First-principles data

## ramsdellite titanium dioxide, Zn dopant on a Ti site, 1 out of 8
PBEsol+SOC results
net spin moment of the cell: 1.998 μB
largest spin moment on one atom: 0.499 μB
largest orbital moment on one atom, in size: 0.005 μB

## orthorhombic Ga₂AlN₂As in Imm2, Mg dopant on an Al site, 1 out of 5
DFT (r2SCAN) results
substitution energy: -0.2 eV

## Tl2Cu2HfSe4 in C2/m, (010) surface, 7.7 Å film
DFT (r2SCAN) results
surface energy: 0.4 J/m2

## monoclinic Pt₃Ag in C2/m, neutral O in an interstitial position, supercell of 36 atoms
hybrid DFT (HSE06) results
density of states within about 0.4 eV of the Fermi level: 0.667 states/eV per atom

## orthorhombic Sr₃CaFe₄O₁₂ in Amm2, neutral vacancy on the Sr sublattice (site 3 of 3), pure-element reservoirs, 40-atom supercell
DFT (PBEsol) results
defect formation energy: 7.9 eV

## In3Al2P5 in Cm, (010) surface, 8.1 Å film
HSEsol results
theoretical band gap: 2.1 eV
experiment: In3Al2P5 (alloy, P63mc): band gap = 2.23 eV (nanostructure, 300 K, photoluminescence)

## tetragonal AgCu₅ in P4/mmm, neutral Cu on the Ag site, Ag-rich case, periodic cell with 54 atoms
DFT (r2SCAN) results
defect formation energy: -0.3 eV

## Ru3CoNi2Al6 in Amm2, Pd substituting for Ru (next to 8 Al, 2 Co, 1 Ni and 3 Ru), 1 in 6
r2SCAN+SOC results
substitution energy: -0.3 eV

## cubic TiTaCr₄ in F4̄3m, Zr dopant on a Ti site, 1 out of 4
r2SCAN+rVV10 results
substitution energy: 0.5 eV

## tetragonal Sc₂FeAg in P4/mmm
DFT (LDA) results
density of states within about 0.2 eV of the Fermi level: 0.543 states/eV per atom
mean Fermi velocity: 4.409 10⁵ m/s
shear modulus (Hill average): 42.62 GPa
Young's modulus (Hill average): 113.7 GPa
elastic constant C11: 208.4 GPa
elastic constant C12: 59.05 GPa

## monoclinic HfTiVS₄Te₂ in Cm
r2SCAN+D3(BJ) results
volume: 23 Å³/atom

## tetragonal UOS (uranium oxysulfide) in P4/nmm, Br dopant on a S site, 1 out of 8
DFT (r2SCAN) results
net spin moment of the cell: 16.94 μB
largest spin moment on one atom: 2.127 μB

## InMnF3 in C2/m
DFT (PBEsol) results
remark: not the ground state; doubtful: it relaxed to a cell whose proportions differ from the given one's by over 8%
volume: 16 Å³/atom

## tetragonal Ta₃Au₂ in I4/mmm
r2SCAN+SOC results
energy of formation: -0.2 eV/atom

## monoclinic YSc₃Al₂N₆ in C2/m, neutral vacancy on the N sublattice (next to 2 Al and 4 Sc), pure-element reservoirs, 36-atom supercell
DFT (PBEsol) results
defect formation energy: 3.4 eV

## orthorhombic Sr₂AgCu₃P₄ in C222, Mn dopant on a Cu site (5-fold site), 1 out of 9
DFT (PBEsol) results
substitution energy: -0.7 eV